First-principles data

crystal & symmetry & system & experiment & method & remark & highest Γ-point phonon frequency [1/cm] \\
\hline
NaSr2AsO & P4/mmm, no. 123 & - & - & SevenNet-l3i5+D3(BJ) (machine-learned potential) & without LO-TO splitting & 389 \\
CdTi5 & P-6m2, no. 187 & at 10 GPa & - & HSE & without LO-TO splitting & 312 \\
CdI2-type hafnium(IV) telluride & - & - & - & LDA & without LO-TO splitting & 185 \\
Rb2LiTcO4 & I-4, no. 82 & - & - & r²SCAN & without LO-TO splitting & 811 \\
tetragonal scheelite BiVO4 & I41/a & -3% biaxial strain in the (110) plane & unstrained BiVO4 (monoclinic fergusonite-type (scheelite-derived), C2/c): highest zone-centre phonon = 830 cm⁻¹ (single crystal, 300 K, Raman spectroscopy) & r²SCAN & without LO-TO splitting & 839 \\
Cu3AgCl4 & I-42m & -0.8% biaxial strain in the (001) plane & - & MACE-MPA-0+D3(BJ) (machine-learned potential) & without LO-TO splitting & 240 \\
ordered Ge0.25Si0.75 & P-6m2, no. 187 & - & Ge0.25Si0.75 (diamond-type random alloy, Fd-3m): highest zone-centre phonon = 502 cm⁻¹ (film, 300 K, Raman scattering) & GGA-PBEsol & without LO-TO splitting & 491 \\
Ca2SnO4 (dicalcium stannate) & Pbam, no. 55 & +3% (001) biaxial strain, out-of-plane dimension fixed & - & PET-MAD-S 1.6 (machine-learned potential) & without LO-TO splitting & 575 \\